Within r2SCAN, tetragonal Sc₂NiIr₅B [I4mm, No. 107] is found to have a total magnetic moment per atom of 0.1 μ_B/atom.

Within r2SCAN, LiCaCo2B2 [Cmmm] is found to have an enthalpy of formation of -0.1 eV per atom.

orthorhombic RbCu₂TaTe₄ [Ama2, No. 40] was studied in r2SCAN+rVV10, where its shear modulus equals 9 GPa and its E equals 25 GPa.

Within r2SCAN+rVV10, AgBi2O2I3 [C2221] is found to have an enthalpy of formation of -0.8 eV per atom.

La2PdPtGe6 [P4mm] was studied in r2SCAN, where its enthalpy of formation equals -0.8 eV per atom.

cubic CoRuBe₂ [Fm3̄m, No. 225] was studied in r2SCAN, where its V/N equals 10 Å3/atom.

Within PBE, orthorhombic Na₂PdS₂ [Cmc2₁, No. 36] is found to have a calculated density of 3.50 g/cm^3 and a cohesive energy of the solid of 3.25 eV per atom.

rhombohedral barium tetraborate (BaB₄O₇) [R32, No. 155] was studied in r2SCAN, where its enthalpy of formation equals -2.7 eV per atom.

Within a fit to the RPA's screening (on r2SCAN's bands), monoclinic magnesium pyrosulfate (MgS₂O₇) [P2₁, No. 4] is found to have a screening wavenumber of 1.39 Å⁻¹.

cubic PtSiSb [P2₁3, No. 198] was studied in r2SCAN, where its calculated density equals 9.70 g/cm^3, its decomposition energy (negative if stable) equals 134 meV/atom, its cohesive energy of the solid equals 4.68 eV per atom and its electronic DOS g(EF) equals 0.52 per eV per atom.

orthorhombic TlFeF₃ [Cmmm, No. 65] was studied in r2SCAN+U, where its calculated density equals 7.21 g/cm^3 and its decomposition energy (negative if stable) equals -18 meV/atom.

Within r2SCAN, orthorhombic LuFeC₂ [Amm2, No. 38] is found to have a calculated density of 9.16 g/cm^3, a decomposition energy (negative if stable) of 48 meV/atom, a cohesive energy of the solid of 6.32 eV per atom and an electronic DOS g(EF) of 0.41 per eV per atom.

rhombohedral RbFe₃Ni₂As₂ [R3̄m, No. 166] was studied in r2SCAN, where its bulk modulus B0 equals 66 GPa.

Within r2SCAN+rVV10, orthorhombic bismuth metasilicate [Cmc2₁, No. 36] is found to have a bulk modulus B0 of 88 GPa. Measurements on Bi2SiO5 (monoclinic ferroelectric, Cc) find a bulk modulus of 69 GPa (300 K, high-pressure synchrotron powder XRD).

Nb3Si [I-4] was studied in r2SCAN, where its enthalpy of formation equals -0.4 eV per atom.

FeAuF6 [I4/m] was studied in r2SCAN+U, where its V/N equals 15 Å3/atom.

Within HSE06, orthorhombic Na₂ZnO₂ [Pbcn, No. 60] is found to have a calculated minimum vertical gap between the valence and conduction bands of 3.14 eV.

Within PBE, YbNbO4 [C2/c] is found to have a largest atomic magnetic moment of 0.83 μB, a magnetization of 0.16 T, a magnitude of the spin polarisation P at the Fermi energy of 100 % and a magnetic energy difference ΔE = E_other − EFM (lowest-energy other order) of 2 meV per magnetic atom.

Within PBE, tetragonal Li₂BeCl₄ [I4̄2m, No. 121] is found to have a calculated density of 1.74 g/cm^3, a decomposition energy (negative if stable) of -2 meV/atom and a cohesive energy of the solid of 3.52 eV per atom.

Within r2SCAN, rhombohedral lanthanum gallate [R3̄c, No. 167] is found to have a total magnetic moment per atom of 0.0 μ_B/atom.

tetragonal CsMg₄Sb₃ [P4/mmm, No. 123] was studied in PBE, where its total magnetic moment per atom equals 0.0 μ_B/atom.

trigonal Ba₃Y₂WO₉ [P3̄m1, No. 164] was studied in r2SCAN, where its calculated density equals 6.54 g/cm^3, its decomposition energy (negative if stable) equals -19 meV/atom and its cohesive energy of the solid equals 6.46 eV per atom.

Within r2SCAN, hexagonal ScReOs₂B₂ [P6̄2m, No. 189] is found to have a V/N of 12 Å3/atom.

monoclinic La₂NiRhO₆ [P2₁/c, No. 14] was studied in HSE06, where its largest atomic magnetic moment equals 1.68 μB, its magnetization equals 0.00 T and its magnetic energy difference ΔE = E_other − EFM (lowest-energy other order) equals -2 meV per magnetic atom.

Within r2SCAN+U, orthorhombic MnFe(PO₄)₂ [Pmc2₁, No. 26] is found to have a calculated density of 3.65 g/cm^3 and a decomposition energy (negative if stable) of 11 meV/atom.

Within PBE, tetragonal Ti₃Rh [P4/mmm, No. 123] is found to have a total magnetic moment per atom of 0.0 μ_B/atom.

cubic cesium fluorosilicate (Cs₂SiF₆) [Fm3̄m, No. 225] was studied in PBE, where its enthalpy of formation equals -3.2 eV per atom. Measurements on Cs2SiF6 (Fm-3m) find a formation enthalpy of -2801 kJ/mol (298 K).

Within r2SCAN, tetragonal SrLaNi₄P₄ [P4/mmm, No. 123] (spin-unpolarized) is found to have a calculated density of 5.92 g/cm^3, a cohesive energy of the solid of 4.75 eV per atom and an electronic DOS g(EF) of 0.62 per eV per atom.

Within r2SCAN, BaNi2V2O8 [R-3] is found to have a calculated energy gap of 2.3 eV.

Within r2SCAN, cubic Co₁₅Ni₈B₆ [Fm3̄m, No. 225] is found to have a V/N of 10 Å3/atom.

monoclinic NaInP₂ [P2₁, No. 4] was studied in HSE06, where its calculated energy gap equals 1.2 eV.

Within G₀W₀@r2SCAN, orthorhombic Ba₂NiH₆ [Cmce, No. 64] (start: r²SCAN) is found to have a G0W0-corrected r2SCAN minimum direct band gap of 1.83 eV and a minimum direct gap minus fundamental gap from G0W0 on top of r2SCAN of 0.00 eV.